Computed values

| compound | symmetry | system | experiment | theory | remark | top zone-centre optical mode [1/cm] |
|---|---|---|---|---|---|---|
| orthorhombic WMoIrAg | #25 | - | - | PET-OMat-S (machine-learned potential) | without LO-TO splitting | 232 |
| SrSnGe | P-6m2 | - | - | GGA-PBE | without LO-TO splitting | 162 |
| B2AlN3 | P3m1 | - | - | PET-OMAD-S (machine-learned potential) | without LO-TO splitting | 1148 |
| chalcopyrite-type NaPN2 | - | - | - | GGA-PBEsol | without LO-TO splitting | 1087 |
| L12 PdCu3 | - | biaxially strained by +1.6% in the (001) plane, cell otherwise fixed | - | r²SCAN | without LO-TO splitting | 226 |
| hexagonal WVN2 | #187 | - | - | GGA-PBE | without LO-TO splitting | 609 |
| β-PbF2 | - | - | highest zone-centre phonon = 257 cm⁻¹ (300 K, Raman scattering) | GGA-PBEsol | without LO-TO splitting | 249 |
| NiAs-type MgS | - | - | MgS (Fm-3m): highest zone-centre phonon = 240 cm⁻¹ (infrared spectroscopy) | LDA | without LO-TO splitting | 421 |
| cubic Zn2Pb | #225 | - | - | PET-OMAD-S (machine-learned potential) | without LO-TO splitting | 119 |
| anti-NiAs-type NbN | - | +1% (0001) biaxial strain | - | GGA-PBE | without LO-TO splitting | 625 |
| tetragonal WGeTi | #107 | - | - | SevenNet-l3i5 (machine-learned potential) | without LO-TO splitting | 251 |
| rock-salt TaC | #225 | +1% (001) biaxial strain | - | r²SCAN | without LO-TO splitting | 550 |
| B1 YS | - | - | - | SevenNet-0 (machine-learned potential) | without LO-TO splitting | 228 |
| TiLi2Al | Fm-3m | - | - | MACE-MPA-0 (machine-learned potential) | without LO-TO splitting | 435 |
| rhombohedral Al2SbP | #166 | - | - | PET-OMAD-S (machine-learned potential) | without LO-TO splitting | 310 |
| hexagonal close-packed Mg | - | +3% (10-10) biaxial strain | unstrained Mg (hcp, P63/mmc): highest zone-centre phonon = 7.23 THz, or 241 cm⁻¹ (290 K, Γ3+ mode, from force-constant fit to measured phonon data) | EAM (force field) | without LO-TO splitting | 220 |